Computed values

Calculations on GeSi₁₁ in Cm, #8 (-1.6% biaxial strain in the (001) plane) with GFN1-xTB (tight binding) yield a mean atomic volume of 22 Å^3/atom. With DFT (PBE), we obtain for intermetallic Ru₂Pt in P-3m1, #164 a mean atomic volume of 14 Å^3/atom. Calculations on TaSiCSn in P3m1, #156 with DFT (LDA) yield a mean atomic volume of 16 Å^3/atom. Calculations on TaNbP2 in C2 (+0.5% biaxial strain in the (010) plane) with PET-OMat-S (machine-learned potential) yield a mean atomic volume of 16 Å^3/atom. Calculations on hcp Ag in P63/mmc (-0.5% uniaxial strain along [0001]) with DFT (PBE) yield a mean atomic volume of 18 Å^3/atom. Experiment gives unstrained Ag (P63/mmc) a volume of 17.81 Å³/atom (diffraction). Calculations on Fe2PtCo in Pmmm with DFT (PBEsol) yield a mean atomic volume of 12 Å^3/atom. Calculations on Ho₂Y₂Ni₉Ge₅ (holmium yttrium nickel germanide) in R-3m, #166 with DFT (PBE) yield a mean atomic volume of 15 Å^3/atom. Calculations on BiScSe2Te in R3m with PET-MAD-S 1.6+D3(BJ) (machine-learned potential) yield a mean atomic volume of 28 Å^3/atom. Calculations on ferroelectric orthorhombic hafnium oxide (-1.6% uniaxial strain along [010]) with DFT (PBEsol) yield a mean atomic volume of 11 Å^3/atom. Experimentally, unstrained HfO2 (P21/c) has a volume of 11.53 Å³/atom (diffraction). Calculations on hexagonal tungsten trioxide in P6/mmm, #191 (at 3 GPa) with MACE-MPA-0 (machine-learned potential) yield a mean atomic volume of 15 Å^3/atom. Experimentally, WO3 (P6/mmm) at ambient pressure has a volume of 14.99 Å³/atom (diffraction). Calculations on CaCuSi (calcium copper silicide) in P-62m, #189 with DFT (PBE) yield a mean atomic volume of 19 Å^3/atom. Calculations on nickel phosphorus trisulfide in C2/m, #12 (+0.75% biaxial strain in the (001) plane) with rVV10 yield a mean atomic volume of 19 Å^3/atom.